How well do first-principles methods describe CsAgZnS2 (Cmme)?

Band gap. Calculations give 2.65 eV with r2SCAN meta-GGA, 3.26 eV with HSE06 hybrid DFT, 2.16 eV with DFT (PBEsol), 3.91 eV with DD-RSH-CAM, 2.57 eV with SCAN, 2.64 eV with r2SCAN+rVV10 and 2.45 eV with r2SCAN-L. Experiment gives 2.12 eV (UV-vis diffuse reflectance).